ZrNiGe2 (space group Pmn21, orthorhombic) by RPBE => mean density of states in a window of roughly ±0.2 eV centred on EF 0.393 states/eV per atom
copper indium diselenide (space group R3m, rhombohedral) by PBE => computed VBM–CBM gap 0.00 eV; vs measured: CuInSe2 (phase not stated): band gap = 1.01 eV (300 K, slightly Cu-poor, about 23% Cu)
YScInN3 (space group Imm2, orthorhombic) by PET-OMAD-S (machine-learned potential) (remark: without LO-TO splitting) => ω_max(Γ) 534 1/cm
SrCaBr3Cl (space group R3m, rhombohedral) by PBE => mass density 3.558 g/cm^3, mean distance to the closest neighbouring atom 3.038 Å, a 5.118 Å, cell length c 24.86 Å, mean interatomic distance between chlorine and its 4 nearest neighbouring atoms 3.096 Å, mean interatomic distance between bromine and its 4 nearest neighbouring atoms 3.136 Å
Co2Ni2Cu (space group R-3m, rhombohedral), (10-11) facet, 6.4 Å film by MACE-MPA-0 (machine-learned potential) => γ_surf 2.41 J m⁻²
Zr2SeTe3 (space group P3m1, trigonal), neutral tellurium vacancy (V(Te)) (site 3 of 3), 24-atom cell, from the pure elements by PBE+D3(BJ) => formation enthalpy 1.58 eV
Ga3AlO6 (space group R3, rhombohedral), neutral aluminum vacancy (V(Al)), 40-atom cell by r2SCAN0 => computed widest DOS gap near the Fermi level EF 3.071 eV, computed HOMO-LUMO gap 2.353 eV, total spin magnetic moment of the cell 3 μ_B, largest on-site spin moment 0.653 μ_B; vs measured: Al0.5Ga1.5O3 (alloy, monoclinic beta, C2/m): band gap = 5.15 eV (film, XPS energy loss onset)
AuBe5-type LuCu5, substitutional zinc impurity at the copper site (Zn(Cu)) (6-fold site), 1 in 20 by rev-vdW-DF2 => mean density of states in a window of roughly ±0.4 eV centred on EF 0.463 states/eV per atom
triniobium octabromide (space group R-3m, rhombohedral), atomically thin sheet, 2 layers by PW91 => electron affinity (EA) 4.13 eV
ε-gallium telluride, atomically thin sheet, 2 layers by PBE+D3(BJ) (remark: doubtful: differences from other cells or methods may come from unequal k-meshes, smearings or other settings) => energy of cleavage 0.32 J m⁻²
Rh3Pb2Se2 (space group R-3m), As substituting for Pb (6-fold site), 1 in 8 by r²SCAN => mean density of states in a window of roughly ±0.4 eV centred on EF 0.502 states/eV per atom
MgZnO2 (space group Pmn21, orthorhombic), (100) facet, 8.2 Å film by rigid-ion Morse (force field) => γ_surf 1.27 J m⁻²
PtNiSi2 (space group Pmn21, orthorhombic), (100) facet, 5.3 Å film by PBE => mean distance to the closest neighbouring atom 2.309 Å, slab thickness between the outermost nuclei 3.390 Å, closest atom–atom distance 2.251 Å
orthorhombic vanadium(V) oxide (space group Pmmn, orthorhombic) by PET-OMat-S+D3(BJ) (machine-learned potential) => atomic volume 12.9 Å³ per atom; vs measured: volume = 12.65 Å³/atom (diffraction)
CuGaSSe (space group Cc), (010) surface, 11.7 Å film by LDA => computed min. direct gap 0.885 eV; vs measured: bulk CuGaSSe (I-42d): optical gap = 1.92 eV (absorption)
VW2Ge6 (space group C2/m, monoclinic) by MACE-MPA-0 (machine-learned potential) => formation energy per atom -0.05 eV per atom
NbHfSe2Te2 (space group P2/m, monoclinic) by r2SCAN+rVV10 => mean density of states in a window of roughly ±0.2 eV centred on EF 0.516 states/eV per atom
GeBiSbTe4 (space group R3m, rhombohedral), atomically thin sheet, 1 layer by LDA => computed VBM–CBM gap 0.44 eV; vs measured: bulk GeBiSbTe4 (trigonal, R-3m): band gap = 0.2 eV
Zr2SiGeO8 (space group I-4, tetragonal) by PET-MAD-S 1.6 (machine-learned potential) => atomic volume 10.2 Å³ per atom
TiAsCl (space group P3m1) by PBE+D3(BJ) => formation energy per atom -0.92 eV per atom
SnPtS2Se2 (space group Pm), sheet, 2 layers by LDA (remark: doubtful) => ionization potential 5.48 eV
C (space group Fd-3m) by r²SCAN => atomic volume 5.7 Å³ per atom; vs measured: volume = 5.67 Å³/atom (diffraction)
TiNbCo4 (space group F-43m, cubic), substitutional ruthenium impurity at the cobalt site (Ru(Co)), 1 in 16 by r2SCAN+rVV10 => mean density of states in a window of roughly ±0.4 eV centred on EF 1.168 states/eV per atom, spin polarization near the Fermi level 0.67 %, largest on-site spin moment 1.545 μ_B
MnBi2S2Te2 (space group R3m, rhombohedral) by LDA (remark: doubtful: it includes the strain energy of another functional's geometry) => formation energy per atom -0.23 eV per atom